Computed values

Calculations on a N dopant on an O site (site 2 of 4) in monoclinic rubidium tantalate (C2/m, no. 12) (doped with 8.33% nitrogen) with GGA-PBEsol yield a total magnetization of the cell of 1 μB and a largest local spin magnetic moment μ_spin of 0.474 μB. Calculations on a thin (001)-oriented layer of Ni3Fe2 (approximately 13 Å thick, {110} in cubic notation, with cobalt replacing the outermost nickel) with AM05 yield a total magnetic moment per atom of 1.69 Bohr magnetons per atom. Calculations on the (110) facet of fluorite-type cobalt disilicide (9.4 Å thin film) with GGA-PBEsol yield a specific surface energy of 1.99 J/m2. As measured, Cu (Fm-3m) has a mean surface energy of 1.65 J/m² (solid-vapour). With RPBE, we obtain for the (111) facet of fcc copper (4.1 Å thin film) a specific surface energy of 1.47 J/m2. Calculations on ZnHgSeSO8 (Pm, no. 6) with PBE+D3(BJ) yield an electron band mass of 0.37 mₑ. With GGA-PBE, we obtain for SrAg4Au (P-6m2) an E_form of -0.28 eV per atom. With PET-MAD-S 1.6+D3(BJ) (machine-learned potential), we obtain for the (110) surface of LaSO (Cmce) (5.4 Å film) a specific surface energy of 1.15 J/m2. In experiments on SrB6 (Pm-3m), the work function is 2.67 eV (thermionic emitter). Calculations on the (110) surface of SrB6 (Pm-3m) (8.9 Å film) with HSE03 yield a WF of 4.90 eV. With DFT-LDA, we obtain for NbVSe4 (Cmmm, no. 65) a computed E_gap of 0.00 eV. Calculations on a (100) film of MnAlGe (about 10 Å thick, with Cr for the outermost Mn) with GGA-PBE yield a mean density of states in a window of roughly ±0.2 eV centred on EF of 0.538 states/eV per atom, an electron spin polarization in an energy window around EF of -10.75 % and a largest local spin magnetic moment μ_spin of 2.354 μB. Calculations on the (100) facet of AlGaLa2O6 (I4/m, no. 87) (5.4 Å thin film) with GGA-PBEsol yield a specific surface energy of 1.11 J/m2. Calculations on a (111) film of Co (about 8 Å thick, with Au for the outermost Co) with GGA-PBEsol yield a computed E_gap of 0.00 eV. With GGA-PBE, we obtain for a neutral Cu-on-Li antisite (5-fold site) in LiCuO (C2/m) (24-atom cell, from the pure elements) an E_f of 1.90 eV. With rev-vdW-DF2, we obtain for a neutral Sn vacancy in TiSnSe4 (P-3m1) (24-atom cell, from the pure elements) (remark: doubtful: it includes the strain energy of another functional's geometry) an E_f of 3.54 eV. Calculations on the (11-20) facet of Ga2CO (P3m1, no. 156) (6.6 Å thin film) with GGA-PBEsol yield a WF of 5.19 eV. With GGA-PBEsol, we obtain for a sheet of Pb2SO (remark: doubtful: it includes the strain energy of another functional's geometry) an alloy formation energy referenced to the corresponding PbO and PbS sheets of 277.3 meV per atom. With AM05, we obtain for a neutral H interstitial in rutile HfO2 (P42/mnm) (24-atom cell, O-rich) (remark: doubtful: it includes the strain energy of another functional's geometry) an E_f of 2.46 eV. With DFT-LDA, we obtain for the (111) surface of Be3Mn (Pm-3m) (9.3 Å film) (remark: doubtful: it includes the strain energy of another functional's geometry) a specific surface energy of 2.77 J/m2. With GGA-PBE, we obtain for the (0001) surface of β-Sn3N4 (P63/m) (5.2 Å film) a mean NN distance of 2.030 Å, a film thickness measured between the outermost atomic centers of 4.707 Å and a closest atom–atom distance of 1.963 Å. Measurements on the (10-10) surface of ZnO (P63mc) find an ionisation energy of 8 eV ((10-10) face). With PBE+D4, we obtain for the (10-10) facet of zincite (zinc(II) oxide) (5.7 Å thin film) a VBM depth below vacuum of 5.84 eV. With r2SCAN meta-GGA, we obtain for Ga substituting for Si (site 2 of 2) in Si3As4 (P31c) (1 in 12) a computed width of the largest electronic gap close to EF of 0.374 eV and a computed HOMO-LUMO gap of 0.000 eV. With r2SCAN meta-GGA, we obtain for a B dopant on a Si site (next to 1 C) in CSi3 (P3m1, no. 156) (on 1 of 27 sublattice sites) a ΔE_sub of -1.19 eV. When bulk SiO2 (P42/mnm) is measured, the optical gap is 8.75 eV (single crystal, 290 K, optical absorption threshold). Calculations on the (100) facet of α-cristobalite silicon dioxide (10.0 Å thin film) with GGA-PBEsol yield a computed direct gap Eg,dir of 2.298 eV. With r2SCAN meta-GGA, we obtain for a Zr dopant on a Hf site in Ti3Hf2CN4 (R-3m, no. 166) (doped with 16.7% zirconium) a mean density of states in a window of roughly ±0.4 eV centred on EF of 0.363 states/eV per atom.